compound & space group & functional & remark & formation enthalpy [eV per atom] & experiment \\
\hline
monoclinic Al5 Cu1 Pt2 & Pm & DFT-LDA & doubtful: it includes the strain energy of another functional's geometry & -0.53 & - \\
tetragonal Ag1 Au1 Mg2 & I$\bar{4}$m2 & LAK & - & -0.28 & - \\
triclinic ordered In$_{0.5}$GaAl$_{0.5}$O$_3$ & P1 & r2SCAN meta-GGA & - & -2.26 & - \\
tetragonal La1 Mg1 Pd2 & P4/mmm & WC & - & -0.68 & - \\
orthorhombic Cd7 S3 Te4 & Imm2 & MACE-MPA-0 (machine-learned potential) & - & -0.52 & - \\
cubic Ti1 W2 & Fd$\bar{3}$m & DFT (PBEsol) & - & 0.05 & - \\
cubic Mo4 Nb1 Ti1 & F$\bar{4}$3m & MACE-MPA-0 (machine-learned potential) & - & 0.03 & - \\
tetragonal Al5 Pt1 Ta1 Ti1 & P4/mmm & optB88-vdW & doubtful: it includes the strain energy of another functional's geometry & -0.38 & - \\
rhombohedral Au1 Lu1 Te2 & R$\bar{3}$m & HSE06 hybrid DFT & - & -0.96 & - \\
orthorhombic C2 Si1 W1 & Pmn2$_1$ & DFT (PBEsol) & - & 0.33 & - \\
rhombohedral Cd5 Mg1 S1 Se5 & R3 & r2SCAN meta-GGA & - & -0.89 & - \\
trigonal Al1 Ga2 N2 P1 & P3m1 & r2SCAN meta-GGA & - & -0.61 & - \\
tetragonal Au1 In3 Sb2 Te2 & P$\bar{4}$m2 & optB86b-vdW & - & -0.09 & - \\
cubic Si2 Sr1 & P4$_3$32 & DFT-LDA & - & -0.44 & Si2 Sr1 (I41/amd): formation enthalpy -120.9 kJ/mol, or -0.4177 eV/atom (298 K, Knudsen effusion mass spectrometry and weight loss) \\
orthorhombic ordered WSi$_{0.5}$Ge$_{0.5}$ & Cmmm & OFR2 & - & 0.38 & - \\
hexagonal Al2 Fe1 Si1 & P6$_3$/mmc & DFT (PBEsol) & - & -0.41 & - \\
monoclinic Ba2 C1 I2 N2 & C2/m & r2SCAN meta-GGA & - & -1.54 & - \\
GaAl4As2N3 & C2 & r2SCAN meta-GGA & - & -0.84 & - \\
rhombohedral Ba2 Cu1 Ir1 & R3m & DFT (PBEsol) & - & -0.12 & - \\
tetragonal In2 N1 Ti6 & P4/mmm & DFT (PBEsol) & - & -0.62 & - \\
monoclinic ordered Cd$_{0.25}$Zn$_{0.75}$Se$_{0.5}$S$_{0.25}$Te$_{0.25}$ & Cm & vdW-DF3-opt1 & - & -0.59 & - \\
tetragonal Al1 Pt2 Sr1 Zn1 & I$\bar{4}$m2 & LAK & - & -0.93 & - \\
La2NiAg & P4/mmm & HSE06 hybrid DFT & doubtful: it includes the strain energy of another functional's geometry & -0.23 & - \\
monoclinic ordered ScZr$_{0.75}$Ti$_{0.25}$In & C2/m & r2SCAN meta-GGA & - & -0.41 & - \\
Sn2SeTe & Pmm2 & SCAN & - & -0.28 & - \\
trigonal ordered Zr$_{0.5}$Ti$_{0.25}$Hf$_{0.25}$N & P3m1 & r2SCAN+SOC & - & -1.83 & - \\
cubic Ag1 La1 Mg1 Y1 & F$\bar{4}$3m & DFT (PBEsol) & - & -0.12 & - \\
trigonal La2 N3 Zr1 & P$\bar{3}$m1 & r2SCAN+SOC & - & -1.64 & - \\
cubic Au1 Cu1 Mg1 Ti1 & F$\bar{4}$3m & PET-MAD-S 1.6 (machine-learned potential) & - & -0.28 & - \\
tetragonal Pd1 Rh2 V1 & P4/mmm & r2SCAN meta-GGA & - & -0.30 & - \\
B11 TiAu & - & DFT-LDA & - & -0.50 & - \\
rhombohedral Bi1 Li1 O6 Sc2 & R3 & WC & - & -2.43 & - \\